With DFT (PBEsol), we obtain for YGaN2 (P-4m2) an elastic-constant Debye temperature T_D of 340.6 K.

Calculations on monoclinic NiSnNb₂O₈ (#12) with DFT (PBE) yield a ⟨d⟩ from the Nb site to its 4 NNs of 1.869 Å.

Calculations on rhombohedral PbBi₂SnO₆ (#146) with rSCAN (remark: doubtful: it includes the strain energy of another functional's geometry) yield a formation energy per atom of -1.40 eV atom⁻¹.

Calculations on MnVO4 (Pmn21) with DFT (PBE) yield a net magnetic moment μ of 0.67 μB per atom.

Calculations on trigonal Ge₂Fe₂O₅ (#164) with vdW-DF yield a mean density of states in a window of roughly ±0.2 eV centred on E_F of 0.524 states/eV per atom, a spin polarization near the Fermi level of -45.78 % and a largest local magnetic moment (spin contribution) of 3.763 μB.

Calculations on L12 Ni₃Fe (+1% biaxial strain parallel to (001)) with DFT (PBEsol) yield an atomic volume of 10.7 Å3/atom. Experiment gives unstrained Ni3Fe (Pm-3m) a volume of 11.14 Å³/atom (diffraction).

With rev-vdW-DF2, we obtain for trigonal Pb₂CdCl₆ (#156) an effective mass of electrons of 0.58 m₀.

With PET-MAD-S 1.6+D3(BJ) (machine-learned potential), we obtain for orthorhombic K₄Ag₂AsBi (#38) ((001) in-plane biaxial strain of +3%, no out-of-plane cell relaxation) an E_strain of 7.050 meV atom⁻¹ and a ⟨σ_∥⟩ (tension positive) of 1.056 GPa.

Calculations on stannite Cu₂HgSiTe₄ (#121) (-3.6% biaxial strain parallel to (001)) with r2SCAN meta-GGA yield a frequency of the lowest Γ-point optical mode (negative values denote imaginary frequencies) of 36.36 1/cm.

Calculations on cubic KBaHfBiO₆ (#216) (at a pressure of 12 GPa) with PBEsol+D3(BJ)-ATM yield an atomic volume of 13.2 Å3/atom.

Calculations on tetragonal KMgSb (#129) (with the lattice vectors of KMgBi) with PW91 yield a bulk modulus B_0 of 17 GPa.

Calculations on monoclinic Mg₂CdZnSe₄ (#8) with r2SCAN+D4 yield a directionally averaged hole effective mass (harmonic mean) of 0.453 m₀.

With PET-OMat-S (machine-learned potential), we obtain for Zr2Ti2CoPt (C2/m) a Voigt–Reuss–Hill shear modulus of 64.84 GPa and an aggregate Young's modulus Y (VRH) of 168.8 GPa.

Calculations on YTaBr2Cl6 (P1) (+1% uniaxial strain along [001]) with PET-MAD-S 1.6+D3(BJ) (machine-learned potential) yield an atomic volume of 29.3 Å3/atom.

Calculations on rhombohedral MgCN₂ (#166) with DFT (PBE) yield a unit cell dimension a of 3.301 Å, a c of 14.21 Å, a ρ_calc of 2.389 g/cm³ and an average nearest-neighbor distance of 1.479 Å. Experimentally, it has a = 3.273, c = 14.128 Å (powder X-ray diffraction).

With DFT (PBEsol), we obtain for rhombohedral RuCo₃GeSi₃ (#146) (-0.75% biaxial strain parallel to (0001)) an atomic volume of 11.5 Å3/atom.

Calculations on rhombohedral MgAl₂S₂Se₂ (#166) ((0001) in-plane biaxial strain of -2.4%, no out-of-plane cell relaxation) with PBE+D3(BJ) yield a directionally averaged hole effective mass (harmonic mean) of 0.884 m₀, an E_strain of 11.21 meV atom⁻¹ and a ⟨σ_∥⟩ (tension positive) of -3.495 GPa.

With HSE06 hybrid DFT, we obtain for trigonal ordered Mg₀.₅Zn₀.₅Se (#156) (+2.4% biaxial strain parallel to (0001)) a calculated smallest valence-to-conduction band gap at the same k-point of 2.368 eV.

With DFT (PBEsol), we obtain for M-YTaO₄ (#15) an atomic volume of 12.1 Å3/atom. In experiments on YTaO4 (P2/c), the volume is 12.21 Å³/atom (diffraction).

With PBEsol+D3, we obtain for Ge3SiO8 (C2/m) a calculated smallest valence-to-conduction band gap at the same k-point of 1.799 eV.

Calculations on IrAl3 (Pm-3m) with DFT (PBE) (remark: doubtful: it includes the strain energy of another functional's geometry) yield a relative energy E_rel (reference: Pmm2 structure) of -32.97 meV atom⁻¹.

Calculations on Ga2AlAs3 (P63mc) with GFN1-xTB (tight binding) yield an atomic volume of 23.2 Å3/atom.

Calculations on trigonal GaBNP (#156) (at a pressure of 6 GPa) with vdW-DF-C09 yield a mean density of states in a window of roughly ±0.2 eV centred on E_F of 0.158 states/eV per atom and an average Fermi velocity of 12.16 10⁵ m/s.

Calculations on orthorhombic Ta₃VO₁₀ (#38) (+0.75% biaxial strain parallel to (100)) with DFT (PBE) yield an E_strain of 0.997 meV atom⁻¹ and a ⟨σ_∥⟩ (tension positive) of 1.575 GPa.

With DFT (PBEsol), we obtain for a 2D form of BiSbSeTe₂ (+3% uniaxial strain along the shortest lattice vector) an E_vac − E_CBM of 4.69 eV.

Calculations on a 2D form of NbWS₂Se₂ (in-plane ε_xx = ε_yy = +3%) with DFT (PBE) yield a mean density of states in a window of roughly ±0.2 eV centred on E_F of 0.466 states/eV per atom, an E_strain of 22.58 meV atom⁻¹ and a mean in-plane 2D stress (positive = tensile) of 3.770 N/m.

With DFT (PBEsol), we obtain for hexagonal Mo₃Mn₃Pt₂ (#187) (uniaxial ε_[11̄00] = +2.4%, ε_⊥ = 0) a mean density of states in a window of roughly ±0.2 eV centred on E_F of 0.982 states/eV per atom, an E_strain of 9.156 meV atom⁻¹ and a uniaxial tensile stress (negative in compression) of 8.819 GPa.

With HSE06 hybrid DFT, we obtain for rhombohedral Cu₂TaNbO₆ (#146) a calculated smallest valence-to-conduction band gap at the same k-point of 1.748 eV.

Calculations on monoclinic Se (#12) with DFT (PBE) (remark: doubtful) yield a mean density of states in a window of roughly ±0.2 eV centred on E_F of 0.186 states/eV per atom.

Calculations on MgFeF4 (Cmmm) with B3LYP yield a largest local magnetic moment (spin contribution) of 3.732 μB.

Calculations on In4Te2SeS (P3m1) with HSE06@PBE (remark: doubtful: the step to a band edge, which was taken from another method's bands, may not hold here) yield a calculated band gap of 0.00 eV.

Calculations on orthorhombic GaAl₂As₃ (#44) (at a pressure of 3 GPa) with DFT (PBEsol) yield a static dielectric constant ε_0 of 12.2.